yttrium carbide (Y3C2) (R-3m, rhombohedral), at 1.5 GPa by DFT (r2SCAN) => lattice constant a 3.610 Å, lattice constant c 27.80 Å, density 4.617 g/cm³, mean distance to the nearest neighbour 2.425 Å, shortest distance from C to its first shell of neighbours 2.376 Å, longest distance from C to its first shell of neighbours 2.621 Å
CH6N3O4Re (P-1), at 6 GPa by r2SCAN+D3(BJ) => lattice constant a 4.480 Å, lattice constant b 7.291 Å, lattice constant c 8.197 Å, density 4.113 g/cm³, mean distance to the nearest neighbour 1.272 Å, shortest distance from O to its first shell of neighbours 1.732 Å; vs experiment: CH6N3O4Re (P-1): a = 4.966, b = 7.719, c = 8.442 Å (single crystal, 100 K, single-crystal diffraction, on the paper's own axes)
OSbSe (I4/mmm, tetragonal) by DFT (r2SCAN) => lattice constant a 3.880 Å, lattice constant c 15.32 Å, density 6.241 g/cm³, mean distance to the nearest neighbour 2.308 Å
nickel indium telluride (Ni3In2Te2) (C2/m, monoclinic), +0.5% biaxial strain in the (100) plane by DFT (r2SCAN) => lattice constant a 12.25 Å, lattice constant b 3.972 Å, lattice constant c 6.442 Å, density 8.044 g/cm³, mean distance to the nearest neighbour 2.549 Å, shortest distance from In to its first shell of neighbours 2.667 Å
Eu2H3Cl (P-3m1), +0.8% biaxial strain in the (0001) plane by DFT (PBEsol) => lattice constant a 3.969 Å, lattice constant c 6.520 Å, density 6.393 g/cm³, mean distance to the nearest neighbour 2.459 Å, shortest distance from Cl to its first shell of neighbours 2.992 Å, longest distance from Cl to its first shell of neighbours 3.260 Å
Mg5Zr3 intermetallic (I4/mmm, tetragonal) by DFT (r2SCAN) => lattice constant a 4.343 Å, lattice constant c 18.78 Å, density 3.705 g/cm³, mean distance to the nearest neighbour 3.076 Å, shortest distance from Zr to its first shell of neighbours 3.071 Å, longest distance from Zr to its first shell of neighbours 3.358 Å
As4In7PSb2 (R3m, rhombohedral), +4.5% biaxial strain in the (10-10) plane by DFT (r2SCAN) => lattice constant a 4.341 Å, lattice constant c 78.79 Å, density 5.155 g/cm³, mean distance to the nearest neighbour 2.700 Å, shortest distance from In to its first shell of neighbours 2.636 Å, longest distance from In to its first shell of neighbours 2.944 Å
TiNbZn4 intermetallic (F-43m, cubic) by DFT (r2SCAN) => lattice constant a 7.069 Å, density 7.566 g/cm³, mean distance to the nearest neighbour 2.643 Å, shortest distance from Nb to its first shell of neighbours 2.931 Å, longest distance from Nb to its first shell of neighbours 3.061 Å